Within r²SCAN, averaged at 300 K, CaHI (space group P4/nmm) is found to have an average effective mass of holes of 0.75 mₑ.
gamma-SnF2 (space group P41212) was studied in r²SCAN with independent particles and HSE06's gap, where its independent-particle electronic dielectric constant equals 3.25, its Abbe number equals 20.9, its polarization anisotropy of the absorption onset equals 0.02 eV and its abs. coeff. (589 nm) equals 0.00 per μm.
Al1 Sr1 Zn1 (space group Pnma, no. 62) was studied in r2SCAN meta-GGA, where its formation energy equals -0.3 eV atom⁻¹.
Within HSE06 hybrid DFT, SrCO3 (space group P63mc) is found to have a theoretical smallest direct band-gap energy E_g,dir of 6.14 eV.
Within r2SCAN meta-GGA, NaLaS2 (space group P63/mmc) is found to have a cell volume per atom of 26 Å³ per atom.
Within r2SCAN meta-GGA, Ba1 O6 Pb1 Si2 (space group Cmcm, no. 63) is found to have an effective hole mass m_h* along the direction of largest mass of 35.71 mₑ, a vertical energy spacing from the valence band edge to the next band below of 0.17 eV, a minimum energy separation to the next conduction band for states near the CBM of 0.29 eV, a closest approach in energy of the top valence band to the next lower band around the VBM of 0.00 eV, a splitting between the spin-up and spin-down conduction band minima of 0.00 eV and a magnitude of the exchange splitting of the valence band edge of 0.00 eV.
Within r²SCAN+rVV10 with independent particles and HSE06's gap, at 589 nm, CaInBrCl2 (space group Cmcm) is found to have a Δn at 589 nm (for hν < direct E_g) of 0.074 and a real part of the refractive index at 589 nm (provided the direct gap exceeds the photon energy) of 2.05.
Na3AlF6 (space group Pa-3) (no spin) was studied in r²SCAN+rVV10, where its cell volume per atom equals 14 Å³ per atom. Experiment gives Na3AlF6 (P21/c) a volume of 11.72 Å³/atom (diffraction).
Within a calculation of effective masses (r²SCAN on HSE06's structure, without spin-orbit coupling), As1 Br1 In2 Se1 (space group Cmc2₁, no. 36) is found to have an average effective mass of holes of 0.88 mₑ, a m*_DOS,e of 0.23 mₑ, a m*_e along the lightest axis of 0.18 mₑ, an electron effective mass in the heaviest direction of 0.41 mₑ, an interband spacing to the next-higher band at the electron band edge of 0.72 eV and a density of states effective mass of holes m_dh of 1.83 mₑ.
Ga2 Ge2 Mg1 O8 (space group P2₁/c, no. 14) was studied in r2SCAN meta-GGA, where its effective hole mass m_h* along the direction of largest mass equals 7.09 mₑ, its vertical energy spacing from the valence band edge to the next band below equals 0.21 eV, its minimum energy separation to the next conduction band for states near the CBM equals 2.48 eV, its closest approach in energy of the top valence band to the next lower band around the VBM equals 0.00 eV, its splitting between the spin-up and spin-down conduction band minima equals 0.00 eV and its magnitude of the exchange splitting of the valence band edge equals 0.00 eV.
Within r2SCAN meta-GGA, lithium metavanadate (LiVO₃) (space group R3̄c, no. 167) is found to have a formation energy of -2.4 eV atom⁻¹.
Within r2SCAN meta-GGA, Ga2 In1 Lu1 O6 (space group Pna2₁, no. 33) is found to have a cell volume per atom of 12 Å³ per atom.